First-principles data

Compound	Space group	System	Functional	Remark	Result	experiment
GaAl₂As₃	C222₁	-	DFT-LDA	doubtful: it includes the strain energy of another functional's geometry	ΔE_f -0.42 eV atom⁻¹	-
Pb5C4Ge	I-4m2	-	MS-B86bl	-	ΔE_f 1.29 eV atom⁻¹	-
Hf₄ZrS₉Te	P3m1	+3% uniaxial strain along [11-20]	rVV10	-	lowest optical-branch frequency at the BZ center (negative for an imaginary mode) 12.32 cm-1	-
In₆Sb₂SeS₃	Amm2	-	AM05	-	calculated bandgap 0.00 eV	-
B2 FeSi	-	at 12 GPa	PBEsol+DMFT	-	largest paramagnetic-state d-shell local moment at long times 0.107 μB; largest instantaneous d-shell magnetic moment 1.531 μB; quasiparticle mass renormalization 1.284	-
RbNa₂AgSO	Pmn2₁	-	PBE0+SOC	doubtful: the cell and its end members may not have kept one structure	ΔE_mix vs. Pnnm RbNa₂AgO₂ and Pnnm RbNa₂AgS₂ 19.15 meV atom⁻¹	-
KLaHf₂O₆	P4/mmm	on the lattice of KLaTi2O6	HSE06 hybrid DFT	-	calculated bandgap 5.20 eV	-
scheelite-type CaMoO₄	-	+1% uniaxial strain along [001]	DFT-LDA	-	volume 12.4 Å^3/atom	unstrained CaMoO4 (I41/a): volume = 12.98 Å³/atom (diffraction)
Ag₂ZnSiO₄	I-42m	-	r2SCAN meta-GGA	without LO-TO splitting	highest optical phonon frequency at Γ 876 cm-1	-
Cs₂Pd₂PtSe₄	Fmmm	-1.5% biaxial strain in the (010) plane	HSE06 hybrid DFT	-	calculated minimum direct band gap 2.036 eV	-
Sr₂P₂O₂S₃	C2/m	-	optB86b-vdW	-	calculated minimum direct band gap 1.244 eV	-
BaAg₂Sn₃	P6/mmm	-	HSE06 hybrid DFT	-	volume 27.1 Å^3/atom	-